Simulation summary

| Compound | Space group | Case | Functional | Remark | Computed lowest direct bandgap [eV] | experiment |
|---|---|---|---|---|---|---|
| PbZnSSe | P3m1 | under 2 GPa | DFT-HSE06 | - | 1.558 | - |
| AsSbSeTe2 | R3m | - | HSE06@PBE | doubtful: the step to a band edge, which was taken from another method's bands, may not hold here | 0.259 | - |
| Y2Zr2O7 pyrochlore | - | -2.4% equibiaxial strain in (001), other strain components zero | DFT-PBEsol | - | 2.552 | - |
| 2H-SnS2 | - | -2.4% biaxial strain parallel to (0001) | GW (G0W0@PBE) | - | 2.740 | unstrained SnS2 (CdI2 type (C6), P-3m1): smallest direct gap 2.88 eV (direct transition, optical absorption) |
| wurtzite CdTe | P6_3mc | - | PBE0 | - | 2.154 | CdTe (hexagonal, P63mc): optical gap 1.41 eV (SILAR-grown polycrystalline film, 272 nm thick, grain size about 22 nm) |
| wurtzite GaP | - | - | HSEsol | - | 2.015 | GaP (P63mc): band gap 2.19 eV (nanostructure, film, 10 K, photoluminescence excitation) |
| Li3PS4 | I-42m | +1.5% equibiaxial strain in (110), other strain components zero | HSE06@PBE | - | 3.866 | - |
| lithium formate monohydrate (LiCH3O3) | - | -0.5% biaxial strain parallel to (001) | HSE06@PBE | - | 7.259 | - |
| PbSe | - | 2D sheet, uniaxial ΔL/L0 = -1% along the in-plane direction orthogonal to a shortest lattice vector | DFT-PBEsol | - | 1.105 | - |
| B4P2AsSb | Pmm2 | +2% uniaxial deformation along [001] | PBEsol0 | - | 2.211 | - |
| MgZnSn2O6 | R3 | under 8 GPa | HSE06@PBE | - | 4.161 | - |
| Hf2SnSiO8 | I-4m2 | +1% biaxial strain parallel to (100) | HSE06@PBE | - | 4.947 | - |
| SnGe4SSe4 | C2/m | - | optB88-vdW | doubtful: the gap is so narrow that the bands may be crossed or inverted | 0.045 | - |
| PbHfO3 | Cm | - | DFT (LDA) | - | 1.797 | PbHfO3 (perovskite, Pbam): band gap 3.4 eV (optical measurement) |
| BaSrZr2O6 | Cmmm | - | DFT-HSE06 | - | 4.932 | - |
| LiBiCl6 | R-3 | - | PBE0@PBE | - | 2.449 | - |
| B1 CaTe | - | - | DFT (LDA) | - | 2.378 | - |
| CdMnTe2 | I-42d | - | DFT-r2SCAN | - | 2.032 | CdMnTe2 (alloy, F-43m): band gap 2.2 eV (293 K, optical absorption edge) |
| Li8HfO6 | R-3 | +1.5% biaxial strain in the (0001) plane | HSEsol | - | 7.176 | - |
| orthorhombic GeS | Pnma | +2% uniaxial deformation along [001] | HSE06@PBE | - | 1.822 | unstrained GeS (Pnma): smallest direct gap 1.6 eV (single crystal, room-temperature absorption) |
| zinc-blende CuCl | - | - | DFT-HSE06 | - | 2.353 | band gap 3.4 eV (direct) |
| alpha-NaS | - | under 0.5 GPa | HSE06@PBE | - | 2.800 | - |
| Cd6S5Se | P3m1 | - | TASK | - | 2.233 | - |
| half-Heusler TiPdSn | F-43m | - | GW (G0W0@PBE) | - | 1.548 | - |
| Sn2S3Se | P3m1 | +3% biaxial strain in the (11-20) plane | PBE0@PBE | - | 2.418 | - |
| TaNbO5 | Pm | - | HSE06@PBE | - | 4.311 | - |
| ordered Ga0.2Al0.8Sb | Imm2 | -2.25% equibiaxial strain in (010), other strain components zero | HSE06@PBE | - | 1.603 | Ga0.2Al0.8Sb (alloy, F-43m): band gap 1.49 eV (300 K, cast ingot, p-type 8.6e17 to 2.8e18 cm-3, optical) |
| sulvanite Cu3NbS4 | P-43m | - | WC | - | 2.092 | - |
| ordered Zr0.25Ti0.75O2 | P2/m | - | DFT-PBEsol | - | 2.043 | - |
| GaAl5P3As3 | P3m1 | +2% biaxial strain in the (0001) plane, other dimensions held | PBE0@PBE | - | 2.717 | - |
| cubic CsPbBr3 | - | - | rSCAN | - | 1.955 | - |
| Cs3TaO8 | I-42m | - | HSE06@PBE | - | 5.564 | - |